First-principles data

When rhombohedral EuMo6S8 is calculated with r²SCAN, the formation energy per atom is -1.06 eV per atom.
We ran r²SCAN on Li2EuSiO4 in I-42m and found that its formation energy per atom is -2.86 eV per atom.
When InNbI8 in Cmcm, no. 63 is calculated with r²SCAN+rVV10, the formation energy per atom is -0.54 eV per atom.
We ran r²SCAN+rVV10 on Ge2Si2BiAs5 in P-3m1, no. 164 and found that its formation energy per atom is -0.01 eV per atom.
When AlAsO3 in R-3 is calculated with r²SCAN+rVV10, the formation energy per atom is -2.34 eV per atom.
We ran r²SCAN+rVV10 on MoBr2F in Immm, no. 71 and found that its formation energy per atom is -1.34 eV per atom.
We ran r²SCAN+rVV10 on SrMg2Bi2 in P-3m1, no. 164 and found that its formation energy per atom is -0.75 eV per atom.
We ran r²SCAN+rVV10 on Na2LiAs in Cmcm, no. 63 and found that its formation energy per atom is -0.57 eV per atom.
When NdFeCuGe2 in I-4m2, no. 119 is calculated with r²SCAN, the formation energy per atom is -0.50 eV per atom.
We ran r²SCAN+U on NiOsO4 in I41md and found that its formation energy per atom is -1.21 eV per atom.
We ran r²SCAN+U+rVV10 on Cs2Fe2OCl6 in P-1 and found that its formation energy per atom is -1.62 eV per atom.
We ran r²SCAN on AlSeI in Pmn21, no. 31 and found that its formation energy per atom is -0.91 eV per atom.
When NaCrF3 perovskite in P-1 is calculated with r²SCAN+rVV10, the formation energy per atom is -2.83 eV per atom.
As measured, MgO (Fm-3m) has a formation enthalpy of -601.7 kJ/mol (NaCl type, 298 K). When MgO in Fm-3m, no. 225 is calculated with PBE, the formation energy per atom is -2.68 eV per atom.
When K3FeTe2O9 in P63/mmc, no. 194 is calculated with r²SCAN, the formation energy per atom is -1.51 eV per atom.
We ran PBE on UW4C4 in I4/m, no. 87 and found that its formation energy per atom is -0.13 eV per atom.
As measured, ZnSO4 (Pnma) has a formation enthalpy of -983 kJ/mol (powder, standard thermochemical table). We ran r²SCAN+rVV10 on ZnSO4 in I-42m, no. 121 and found that its formation energy per atom is -1.56 eV per atom.
When K2PtS2 in Immm is calculated with HSEsol, the formation energy per atom is -1.10 eV per atom.
We ran PBE on Nb7B6C3 in Cmmm, no. 65 and found that its formation energy per atom is -0.71 eV per atom.
When NiTeO4 in I41md, no. 109 is calculated with r²SCAN+U, the formation energy per atom is -1.18 eV per atom.
We ran r²SCAN+rVV10 on Rb2LaLuO4 in P-3m1 and found that its formation energy per atom is -2.90 eV per atom.
When Au2SbS2 in C2/m, no. 12 is calculated with r²SCAN+rVV10, the formation energy per atom is -0.14 eV per atom.
We ran r²SCAN on HoScPd in Pnma, no. 62 and found that its formation energy per atom is -0.68 eV per atom.
We ran r²SCAN+rVV10 on YAgTe2 in P-421m, no. 113 and found that its formation energy per atom is -1.08 eV per atom.
We ran r²SCAN+U+rVV10 on Ba3Sr4V2O11 in I4/mmm and found that its formation energy per atom is -2.98 eV per atom.
We ran r²SCAN+rVV10 on MnBr3 in P-1, no. 2 and found that its formation energy per atom is -0.94 eV per atom.
We ran r²SCAN on NiPd4In5 in P4/mmm, no. 123 and found that its formation energy per atom is -0.47 eV per atom.
We ran r²SCAN+U on Ca2MnSnO6 in P21/c and found that its formation energy per atom is -2.55 eV per atom.
When K2PdP2 in Immm, no. 71 is calculated with PBE, the formation energy per atom is -0.39 eV per atom.
We ran r²SCAN on D1a WNi4 and found that its formation energy per atom is -0.06 eV per atom.
Measurements on TiCl3 (phase not stated) find a formation enthalpy of -172.3 kcal/mol, or -1.868 eV/atom (298 K, reduction equilibria). We ran r²SCAN+U+rVV10 on TiCl3 in Cmmm, no. 65 and found that its formation energy per atom is -1.68 eV per atom.
Experimentally, CaH2 (Pnma) has a formation enthalpy of -186 kJ/mol (298 K, standard heat of formation). We ran PBE on CaH2 in Cmce and found that its formation energy per atom is -0.46 eV per atom.